{"compound": "Ra₅Ta₄O₁₅ (radium tantalum oxide)", "space_group": "P-3m1", "method": "hybrid DFT (HSE06)", "volume [Å³/atom]": 15.0}
{"compound": "Mn2Fe3Ge", "space_group": "I41/amd", "method": "DFT (r2SCAN)", "volume [Å³/atom]": 12.4}
{"compound": "Co8Pt3", "space_group": "C2/m", "method": "r²SCAN+rVV10", "volume [Å³/atom]": 12.1}
{"compound": "Pd2Si", "space_group": "P-62m", "method": "DFT (r2SCAN)", "volume [Å³/atom]": 14.1, "lab value": "volume = 13.94 Å³/atom (diffraction)"}
{"compound": "inverse spinel MgIn₂O₄", "space_group": "Imma", "method": "r²SCAN+rVV10", "volume [Å³/atom]": 12.4}
{"compound": "ZrMnSi₂ (zirconium manganese silicide)", "space_group": "Immm", "method": "DFT (r2SCAN)", "volume [Å³/atom]": 14.8, "lab value": "volume = 14.72 Å³/atom (diffraction)"}
{"compound": "Sr3GeO", "space_group": "Pnma", "method": "r²SCAN+rVV10", "volume [Å³/atom]": 25.4, "lab value": "volume = 25.73 Å³/atom (diffraction)"}
{"compound": "ScHfSi2", "space_group": "Amm2", "method": "DFT (r2SCAN)", "volume [Å³/atom]": 17.4}
{"compound": "ZrSn₂O₆ (zirconium tin oxide)", "space_group": "P-31m", "method": "r²SCAN+rVV10", "volume [Å³/atom]": 12.1}
{"compound": "Mg₃MnRh₄ intermetallic", "space_group": "Pmmm", "method": "DFT (r2SCAN)", "volume [Å³/atom]": 14.5}
{"compound": "Cs₂Pt₃Se₄ (cesium platinum selenide)", "space_group": "Fmmm", "method": "DFT (r2SCAN)", "volume [Å³/atom]": 29.9}
{"compound": "YAgCr2O8", "space_group": "I-4", "method": "r²SCAN+U", "volume [Å³/atom]": 12.0}
{"compound": "Na₂Au₃Sn₅ intermetallic", "space_group": "Cmc2₁", "method": "DFT (r2SCAN)", "volume [Å³/atom]": 23.6}
{"compound": "Co2Te3O8", "space_group": "C2/c", "method": "r²SCAN+U", "volume [Å³/atom]": 14.7}
{"compound": "TiO₂ (titanium oxide)", "space_group": "Imma", "method": "DFT (r2SCAN)", "volume [Å³/atom]": 10.4, "lab value": "TiO2 (P42/mnm): volume = 10.41 Å³/atom (diffraction)"}
{"compound": "Er₆MnTe₂ (erbium manganese telluride)", "space_group": "P-62m", "method": "DFT (r2SCAN)", "volume [Å³/atom]": 26.4}
{"compound": "MnGa3", "space_group": "P42/mnm", "method": "DFT (r2SCAN)", "volume [Å³/atom]": 16.6}
{"compound": "Mg₂ZnO₃ (magnesium zinc oxide)", "space_group": "P-3m1", "method": "DFT (r2SCAN)", "volume [Å³/atom]": 9.4}
{"compound": "BiGaTeO₆", "space_group": "P312", "method": "hybrid DFT (HSE06)", "volume [Å³/atom]": 12.8}
{"compound": "Ti2Mo4Si5", "space_group": "Ibam", "method": "DFT (r2SCAN)", "volume [Å³/atom]": 14.4}
{"compound": "CdBeTe₂ (cadmium beryllium telluride)", "space_group": "Pna2₁", "method": "r²SCAN+rVV10", "volume [Å³/atom]": 27.8}
{"compound": "La₂C (lanthanum carbide)", "space_group": "P4/mmm", "system": "nonmagnetic calculation", "method": "rev-vdW-DF2", "volume [Å³/atom]": 25.7}
{"compound": "K₃Ta₁₂O₃₁ (potassium tantalum oxide)", "space_group": "Pm", "method": "DFT (r2SCAN)", "volume [Å³/atom]": 13.1}
{"compound": "Y₂Pd₅Au₅ intermetallic", "space_group": "C2/m", "method": "DFT (r2SCAN)", "volume [Å³/atom]": 17.6}
{"compound": "AgZn₂GaSe₄ (silver zinc gallium selenide)", "space_group": "I-4", "method": "DFT (r2SCAN)", "volume [Å³/atom]": 23.8}
{"compound": "NaAlTi3O8", "space_group": "Cm", "method": "hybrid DFT (HSE06)", "volume [Å³/atom]": 10.7}
{"compound": "NaSi₂P₃", "space_group": "Cc", "method": "r²SCAN+rVV10", "volume [Å³/atom]": 20.2}
{"compound": "Ti2VMo2", "space_group": "R-3m", "method": "DFT (r2SCAN)", "volume [Å³/atom]": 15.4}
{"compound": "Nb₄CoP (niobium cobalt phosphide)", "space_group": "P4/mcc", "method": "DFT (r2SCAN)", "volume [Å³/atom]": 15.6, "lab value": "volume = 15.58 Å³/atom (diffraction)"}
{"compound": "Sr₃IrO₆ (strontium iridium oxide)", "space_group": "P2₁/c", "method": "DFT (r2SCAN)", "volume [Å³/atom]": 14.7}
{"compound": "Sc2GeTe4", "space_group": "C2/m", "method": "r²SCAN+rVV10", "volume [Å³/atom]": 29.5}
{"compound": "La₂InSi₂ (lanthanum indium silicide)", "space_group": "Pbam", "method": "r²SCAN+rVV10", "volume [Å³/atom]": 25.3}